Calculated properties

At the PBEsol with its own U and V level, O18Pb2Se5V3 (space group No. 62) (using the r2SCAN+U-optimized structure) shows a spin moment per V atom of 0.73 Bohr magnetons. At the DFT-PBEsol level, O13V6 (space group No. 12) shows a spin moment per V atom of 0.59 Bohr magnetons and a spin moment per O atom of 0.09 Bohr magnetons. At the revPBE level, Cl3V (space group No. 148) (remark: it relaxed far from the starting structure) shows a spin moment per V atom of 1.79 Bohr magnetons. At the DFT-HSE06 level, BaO11V6 (space group No. 194) shows a spin moment per V atom of 1.53 Bohr magnetons. At the r²SCAN+D4 level, calcite-type BO3V shows a spin moment per V atom of 1.59 Bohr magnetons. At the DFT (LDA) level, Magnéli phase V5O9 (space group P-1) shows a spin moment per V atom of 0.77 Bohr magnetons. According to r²SCAN0, cubic GaS8V4 has a spin moment per V atom of 1.73 Bohr magnetons. Measurements on GaS8V4 (R3m) find an ordered moment of 0.3 μB (for V, the larger of two sites' moments, at 1.5 K, by neutron diffraction, on a powder). According to PBE+D3, O18Se5Sr2V3 (space group No. 62) has a spin moment per V atom of 0.65 Bohr magnetons. At the HSE06+D3 level, 1T-Cl2V shows a spin moment per V atom of 2.46 Bohr magnetons. According to BEEF-vdW, NaO6Si2V (space group No. 15) has a spin moment per V atom of 1.50 Bohr magnetons. According to LAK, MgCu2-type V2Zr has a spin moment per V atom of 1.53 Bohr magnetons. At the OFR2 level, 1T-Se2V shows a spin moment per V atom of 0.95 Bohr magnetons. At the optB88-vdW level, A15 SnV3 (space group No. 223) shows a spin moment per V atom of 0.00 Bohr magnetons. According to DFT-r2SCAN, MoO5V (space group No. 85) has a spin moment per V atom of 0.62 Bohr magnetons. When it is measured, the ordered moment is 0.41 μB (for V, 2 K, neutron powder diffraction). According to r²SCAN-L, D022 Al3V has a spin moment per V atom of 0.00 Bohr magnetons. According to OFR2, lacunar spinel GaSe8V4 (space group No. 216) has a spin moment per V atom of 1.18 Bohr magnetons. At the revPBE level, D022 Pt3V (space group No. 139) shows a spin moment per V atom of 0.97 Bohr magnetons and a spin moment per Pt atom of 0.06 Bohr magnetons. When Pt3V (phase not stated) is measured, the ordered moment is 1 μB (for V, 1.7 K, atomically ordered). At the LAK level, A15 GaV3 (space group No. 223) shows a spin moment per V atom of 1.44 Bohr magnetons. At the revPBE+D3 level, MoPt2-type Pt2V (space group No. 71) shows a spin moment per V atom of 0.00 Bohr magnetons. According to revPBE, Ru2VGe (space group Fm-3m) has a spin moment per V atom of 0.99 Bohr magnetons. According to DFT-PBEsol, V2CAs (space group P63/mmc) has a spin moment per V atom of 0.00 Bohr magnetons. At the vdW-DF-cx level, C40 Si2V (space group No. 181) shows a spin moment per V atom of 0.00 Bohr magnetons.